Calculated properties

Calculations on a (100)-oriented surface of Ni<sub>4</sub>Co<sub>3</sub>Mo [I4/mmm] (5.2-Å-thick slab) with EAM (force field) yield a surface formation energy of 1.94 J/m^2.
Calculations on a Vac<sub>Cu</sub><sup>0</sup> center in GaInCu<sub>2</sub>O<sub>4</sub> [P-3m1] (32 atoms per supercell, pure elements as reference) with r²SCAN yield a formation energy E<sub>f</sub> of 1.34 eV.
With WC, we obtain for a (100)-oriented surface of NiFeCaSi<sub>2</sub> [I-4m2] (9.7-Å-thick slab) a density of states N(E) averaged over approximately E<sub>F</sub> ± 0.2 eV of 0.683 states/eV per atom, a degree of spin polarisation around E<sub>F</sub> of -12.18 % and a highest spin moment of any atom of 2.163 μ_B.
Calculations on a Vac<sub>O</sub><sup>0</sup> center (6-fold site) in CuLaO<sub>3</sub> [Imma] (40-site supercell) with HSE12s yield a density of states N(E) averaged over approximately E<sub>F</sub> ± 0.4 eV of 0.156 states/eV per atom.
Calculations on ZrTi3Co4Ni4Zn4 [I222] with PBEsol yield a formation enthalpy of -0.37 eV per atom.
With HSE06, we obtain for a Vac<sub>Ge</sub><sup>0</sup> center (site 4 of 5) in Ge<sub>9</sub>C [Cm] (germanium-rich, 30 atoms/cell) (remark: doubtful: it includes the strain energy of another functional's geometry) a formation energy E<sub>f</sub> of 2.82 eV.
With r²SCAN, we obtain for the (0001) surface of La2Pd6Al [R-3m] (11.6 Å film) a density of states N(E) averaged over approximately E<sub>F</sub> ± 0.2 eV of 0.342 states/eV per atom.
Calculations on a (110)-oriented surface of NiCo<sub>2</sub>Fe<sub>2</sub> [I4mm] (6.9-Å-thick slab) with EAM (force field) yield a surface formation energy of 1.84 J/m^2.
With PBEsol, we obtain for a Zn<sub>In</sub> center (site 3 of 4) in Al<sub>3</sub>In<sub>4</sub>P<sub>3</sub>As<sub>4</sub> [Cm] (sublattice concentration 1/12) a calculated width of the largest electronic gap close to E<sub>F</sub> of 0.661 eV and a calculated energy gap between occupied and unoccupied states of 0.000 eV.
Calculations on a Ge<sub>C</sub> center in Ag<sub>2</sub>CO<sub>3</sub> (disilver carbonate) [P2<sub>1</sub>/m] (sublattice concentration 1/6) with HSE06 yield a calculated width of the largest electronic gap close to E<sub>F</sub> of 1.615 eV and a calculated energy gap between occupied and unoccupied states of 1.615 eV. In experiments on Ag2CO3 (P21/m), the optical gap is 2.36 eV (from a Tauc plot for an indirect gap, at an unstated temperature, by diffuse reflectance, on a powder).
Calculations on a (101)-oriented surface of FeMn<sub>2</sub>B<sub>2</sub> [P4/mbm] (5.1-Å-thick slab) with HSE06 yield a calculated band gap of 0.00 eV.
With HSEsol, we obtain for the (100) surface of Cd2ZnSeTe2 [I-4m2] (6.6 Å film) a calculated band gap of 2.17 eV.
With PBEsol, we obtain for MoLi<sub>2</sub>NaO<sub>3</sub>F<sub>3</sub> [R3] a single-crystal elastic constant C44 of 27.66 GPa, a frequency of the highest optical mode at Γ in the computed cell of 906.5 cm-1, an excess enthalpy over a mechanical mixture of R3 Na<sub>3</sub>MoO<sub>3</sub>F<sub>3</sub> and R3 Li<sub>3</sub>MoO<sub>3</sub>F<sub>3</sub> of 0.258 meV/atom, a Poisson's ratio (Hill) of 0.263, a longitudinal acoustic velocity (polycrystalline average) of 5.172 km/s and a polycrystalline transverse sound velocity of 2.933 km/s.
With r²SCAN+rVV10, we obtain for a (100)-oriented surface of In<sub>2</sub>Ir<sub>2</sub>Sr [P4/nmm] (4.5-Å-thick slab) a workfunction of 3.20 eV.
Calculations on P substituting for As in Zr6FeAs2 [P-62m] (1 in 6) with LDA yield a density of states N(E) averaged over approximately E<sub>F</sub> ± 0.4 eV of 0.922 states/eV per atom.
With r²SCAN+rVV10+SOC, we obtain for a (110)-oriented surface of In<sub>2</sub>ZnLa<sub>3</sub> [P4/mmm] (10.6-Å-thick slab) a density of states N(E) averaged over approximately E<sub>F</sub> ± 0.2 eV of 0.744 states/eV per atom.
Calculations on a Sb<sub>S</sub><sup>0</sup> center in La<sub>4</sub>SbSe<sub>2</sub>S [Imma] (32-site supercell) with r²SCAN yield an average outward displacement of the defect's nearest neighbors of 0.130 Å and a maximum host-atom displacement Δr<sub>max</sub> of 0.144 Å.
Calculations on a (11-20)-oriented surface of Cd<sub>4</sub>MgS<sub>5</sub> [R3m] (6.2-Å-thick slab) with HSE06 yield an E<sub>vac</sub> − E<sub>CBM</sub> of 3.56 eV.
With r²SCAN+D3(BJ), we obtain for Sn substituting for Se in 2H-TaSe2 [P63/mmc] (1 in 16) a lattice parameter a of 3.416 Å, a lattice parameter c of 12.89 Å, a mean dopant–neighbour distance over the 3 closest atoms of 2.966 Å and an atomic volume change ΔΩ/Ω<sub>0</sub> of -2.329 %.
Calculations on a (311)-oriented surface of bcc elemental chromium (5.5-Å-thick slab) with r²SCAN yield a workfunction of 4.13 eV. Experiment gives Cr (Im-3m) a work function of 4.5 eV (in vacuum).
Calculations on a Ga<sub>Fe</sub><sup>0</sup> center in Ga<sub>4</sub>Fe<sub>4</sub>Y<sub>3</sub> [I-42m] (33-site supercell) with r²SCAN yield an average outward displacement of the defect's nearest neighbors of 0.068 Å and a maximum host-atom displacement Δr<sub>max</sub> of 0.252 Å.
With HSE06, we obtain for a (100)-oriented surface of MoTiNb<sub>2</sub>C<sub>4</sub> [I-4m2] (11.0-Å-thick slab) a density of states N(E) averaged over approximately E<sub>F</sub> ± 0.2 eV of 0.318 states/eV per atom.
Calculations on a free-standing 2D crystal of TiZr<sub>2</sub>S<sub>6</sub> [C2/m] (2 layers thick) with r²SCAN-L yield an ionization energy of 6.37 eV.
Calculations on Ni<sub>4</sub>Ru<sub>8</sub>VTi<sub>3</sub> [I4/mmm] with vdW-DF2 (remark: doubtful: it includes the strain energy of another functional's geometry) yield an excess enthalpy over a mechanical mixture of P4/mmm VRu<sub>2</sub>Ni and P4/mmm TiRu<sub>2</sub>Ni of -1.311 meV/atom.